MgCd in Pm-3m / LDA / atomic volume: 19.5 Å³ per atom; vs measured: MgCd (Pmma): volume 21.31 Å³/atom (diffraction)